First-principles data

Ni3FeS4 (nickel iron sulfide) in I-42m, tetragonal by r2SCAN meta-GGA → volume per atom 15.5 Å³/atom
CsCl-type VRu, at a pressure of 8 GPa by HISS → volume per atom 12.7 Å³/atom; vs experimental value: VRu (Pm-3m) at ambient pressure: volume = 13.37 Å³/atom (diffraction)
Au-Cu compound AuCu in Pm-3m, cubic, biaxial ε∥ = -1.2%, (001) plane by AM05 → volume per atom 14.3 Å³/atom; vs experimental value: unstrained AuCu (P4/mmm): volume = 14.39 Å³/atom (diffraction)
Ta-Pb compound Ta3Pb in I-42m, tetragonal by DFT (PBEsol) → volume per atom 19.7 Å³/atom
Hf-Fe compound Hf3Fe in P4/mmm, tetragonal by DFT (PBEsol) → volume per atom 18.0 Å³/atom
PdPt3Se8 in R-3, +1.6% biaxial strain in the (0001) plane by HSE06 hybrid DFT → volume per atom 19.9 Å³/atom
Lu3ScSb4 (lutetium scandium antimonide) in Pm-3m, cubic, [111] axis strained uniaxially by -3% by r2SCAN meta-GGA → volume per atom 27.2 Å³/atom
EuCoRh4P2 (europium cobalt rhodium phosphide) in Immm, orthorhombic by r2SCAN meta-GGA → volume per atom 15.0 Å³/atom